Computed values

1. PuPt (space group Cmcm), (001) surface, 4.2 Å film: DFT-LDA (remark: doubtful: it includes the strain energy of another functional's geometry) surface energy γ 1.55 J/m^2
2. L12 Pd₃V(111) surface, 8.9 Å film: r²SCAN (remark: doubtful) electronic DOS in a window of about ±0.2 eV centered on the Fermi energy 0.885 states/eV per atom, DOS spin polarization near EF 46.78 %
3. rhombohedral Al₃Hf₂Ru (space group R-3m, #166), neutral Al(Ru) center, 24-atom cell: DFT-LDA electronic DOS in a window of about ±0.4 eV centered on the Fermi energy 0.725 states/eV per atom
4. CrCoIr2 (space group P4/mmm): r²SCAN (remark: doubtful: the cell and its end members may not have kept one structure) E_mix (ref. CrIr₃ and CrCo₃, both Pm-3m) -69.70 meV atom⁻¹
5. Ag6InAl (space group R-3): r2SCAN+SOC electronic DOS in a window of about ±0.4 eV centered on the Fermi energy 0.262 states/eV per atom
6. monoclinic Ba₂Bi₂Ge (space group C2/m, #12): sX-LDA calculated energy gap 0.00 eV
7. monoclinic RhV₄ (space group C2/m, #12): r²SCAN average volume per atom 13.2 A^3/atom
8. rhombohedral CuInTe₂ (space group R3m, #160), neutral Te(In) center, 28-atom cell: r²SCAN mean outward NN displacement Δr around the defect 0.178 angstrom, greatest distance moved by any host atom 0.805 angstrom
9. rhombohedral Ir₃Y₂Zn (space group R-3m, #166), Mn(Ir) center, 1 in 12: HSE (remark: doubtful: it includes the strain energy of another functional's geometry) ΔE_sub 0.79 eV
10. Ti4VPd3 (space group P4/mmm), (110) surface, 8.1 Å film: HSE (remark: doubtful: it includes the strain energy of another functional's geometry) surface energy γ 1.96 J/m^2
11. CdHg2Te3 (space group F222), (110) surface, 6.0 Å film: r²SCAN ionisation energy 5.41 eV
12. monoclinic N₃Y₂Zr₂(001) surface (space group C2/m, #12), 5.5 Å film: PET-OMat-S (machine-learned potential) surface energy γ 1.31 J/m^2
13. cubic CoIrScTi (space group F-43m, #216), neutral V(Ir) center, 32-atom cell: GAM electronic DOS in a window of about ±0.4 eV centered on the Fermi energy 0.623 states/eV per atom, DOS spin polarization near EF 30.69 %, total spin moment ms of the cell 5.169 Bohr magnetons, maximum atom-resolved spin moment 1.297 Bohr magnetons
14. TiAl7 (space group Fm-3m), neutral Ti vacancy, 32-atom cell: PBEsol+DMFT max. long-lived d moment (PM state) 0.191 Bohr magnetons, max. d-shell μ_inst 1.692 Bohr magnetons
15. rhombohedral Au₂BaSn (space group R-3m, #166): HSE electronic DOS in a window of about ±0.4 eV centered on the Fermi energy 0.344 states/eV per atom
16. tetragonal BiCa₂OSbSr₂ (space group I4mm, #107), P(Bi) center, 1 in 5: HSE calculated largest energy gap near the Fermi level 1.412 eV, calculated HOMO-LUMO gap 1.412 eV
17. monoclinic AgB₂BaS₆Sr (space group Cm, #8): r²SCAN mass per unit volume 3.669 g/cm³, average nearest-neighbour interatomic distance 2.101 angstrom, a-axis lattice constant 11.79 angstrom, b lattice parameter 6.265 angstrom, c-axis length 7.338 angstrom, cell angle beta (conventional cell) 114.1 deg
18. tetragonal B₂Cr₅Ge (space group I4/mcm, #140), neutral Cᵢ center, 32-atom cell: r²SCAN electronic DOS in a window of about ±0.4 eV centered on the Fermi energy 0.900 states/eV per atom
19. orthorhombic IrMoRuW (space group Pmmm, #47), neutral Ru(Mo) center, 32-atom cell, from the pure elements: SG4 (remark: doubtful: it includes the strain energy of another functional's geometry) formation energy 0.09 eV
20. trigonal CoIn₈ (space group P31m, #157): r²SCAN electronic DOS in a window of about ±0.4 eV centered on the Fermi energy 0.474 states/eV per atom
21. beta-Ga2Se3 (space group Cc), Co substituting for Ga (site 2 of 2), 1 in 12: CAM-B3LYP calculated HOMO-LUMO gap 2.810 eV, total spin moment ms of the cell 2 Bohr magnetons, maximum atom-resolved spin moment 2.456 Bohr magnetons
22. tetragonal Ir₂Ti₂Y(100) surface (space group I4/mmm, #139), 4.2 Å film: r²SCAN average nearest-neighbour interatomic distance 2.458 angstrom, vertical distance between the film's topmost and bottommost nuclei 2.196 angstrom, minimum atomic pair distance r_min 2.346 angstrom
23. tetragonal F₃KMn (space group I4/mcm, #140): HSE calculated largest energy gap near the Fermi level 5.177 eV, calculated HOMO-LUMO gap 5.177 eV, maximum atom-resolved spin moment 4.426 Bohr magnetons [experiment: F3KMn (Pnma): ordered moment 4.8 μB (for Mn, give or take 0.2, at 10 K, by neutron diffraction, on a powder)]
24. AgCuF6 (space group R-3), (10-10) surface, 6.1 Å film: GGA-PBEsol magnetic moment 0.11 μB per atom